Simulation summary

Task: estimate the HSE06 hybrid DFT result for Ca16FeSi7O32 (P1).
Answer: computed band gap 2.48 eV

Q: What does HSE06 hybrid DFT give for GeSb2Se4 (R3m)?
A: The computed band gap is 0.31 eV.

Task: estimate the HSE06 hybrid DFT result for K2Cu2HfSe4 (C2/m).
Answer: computed band gap 0.66 eV

Q: What does HSE06 hybrid DFT give for Hg7Cd24PdTe32 (Cmm2)?
A: The computed band gap is 0.50 eV.

As measured, CdSnP2 (I-42d) has a band gap of 1.17 eV.
Task: estimate the r2SCAN+rVV10 result for cadmium tin phosphide chalcopyrite.
Answer: computed band gap 0.81 eV

Q: What does r2SCANh give for LaTiSbO6 (P312)?
A: The computed band gap is 4.45 eV.

Measurements on BaS3 (P-421m) find a band gap of 2.51 eV (nanostructure, diffuse reflectance).
Q: What does evGW0 give for barium trisulfide (BaS3) (P-42_1m)?
A: The computed band gap is 3.22 eV.

Q: What does HSE06 hybrid DFT give for HgCr2O4 (Fd-3m)?
A: The computed band gap is 2.41 eV.

Q: What does DFT (PBEsol) give for TiAg3 (P4/nmm)?
A: The computed band gap is 0.00 eV.

Task: estimate the r2SCAN meta-GGA result for ThCu4Zn2 (I4/mmm).
Answer: computed band gap 0.00 eV

Task: estimate the r2SCAN+rVV10 result for Na2ZrTe3 (C2/m).
Answer: computed band gap 0.94 eV

Q: What does G0W0 with spin-orbit coupling give for ZrSn2O6 (P-31m)?
A: The computed band gap is 5.40 eV.

In experiments on ZnTiO3 (R-3), the band gap is 3.1 eV.
Q: What does HSEsol give for LiNbO3-type ZnTiO3 (R3c)?
A: The computed band gap is 4.61 eV.

Q: What does r2SCAN+rVV10 give for Mn2NbS6 (C2/m)?
A: The computed band gap is 0.00 eV.

Task: estimate the r2SCAN+rVV10 result for Bi4InSe7 (C2/m).
Answer: computed band gap 0.00 eV

Task: estimate the HSE06 hybrid DFT result for Cs2SiCl6 (Fm-3m).
Answer: computed band gap 4.61 eV

Task: estimate the r2SCAN+U result for TmMn2O5 (Pbam) (remark: 4f levels left out).
Answer: computed band gap 1.72 eV

Task: estimate the r2SCAN meta-GGA result for La3O3Se (R-3).
Answer: computed band gap 0.28 eV

Experimentally, SrGa2O4 (phase not stated) has an optical gap of 4.7 eV (optical absorption).
Task: estimate the HSE06 hybrid DFT result for strontium gallate (SrGa2O4) (P2_1/c).
Answer: computed band gap 4.93 eV

Task: estimate the HSE06 hybrid DFT result for Lu2MoO6 (C2/c).
Answer: computed band gap 3.45 eV

Q: What does G0W0 with spin-orbit coupling give for orthorhombic perovskite lead zirconate (Pbam)?
A: The computed band gap is 3.92 eV.

Q: What does r2SCAN meta-GGA give for Ca3In2O6 (Pmc2_1)?
A: The computed band gap is 2.83 eV.

Task: estimate the DD-r2SCANH with spin-orbit coupling result for Ca4PdO6 (R-3c).
Answer: computed band gap 4.26 eV

Task: estimate the r2SCAN meta-GGA result for Tb2SeF4 (R-3m) (remark: 4f levels left out).
Answer: computed band gap 3.87 eV

Task: estimate the r2SCAN meta-GGA result for Th5Co2 (C2/c).
Answer: computed band gap 0.00 eV

Task: estimate the DD-RSH-CAM result for Al2CS (R-3m).
Answer: computed band gap 3.78 eV

In the lab, Zr2N2S (P63/mmc) shows an optical gap of 2.9 eV (film, nanostructure, 99 nm, ellipsometry).
Task: estimate the HSE06 hybrid DFT result for β-Zr2N2S.
Answer: computed band gap 1.42 eV

Task: estimate the r2SCAN meta-GGA result for Mg2HgSe3 (Cc).
Answer: computed band gap 1.72 eV

Experiment gives SnO2 (P42/mnm) a band gap of 3.5 eV (rutile).
Task: estimate the DD-RSH-CAM with spin-orbit coupling result for rutile tin dioxide.
Answer: computed band gap 4.14 eV

Q: What does HSE06 hybrid DFT give for HgSnSe (C2/m)?
A: The computed band gap is 0.00 eV.

Task: estimate the HSE06 hybrid DFT result for CuAu2AsSe4 (I-4).
Answer: computed band gap 0.00 eV

Task: estimate the r2SCANh result for TaBe8Sn7As16 (I-4).
Answer: computed band gap 0.61 eV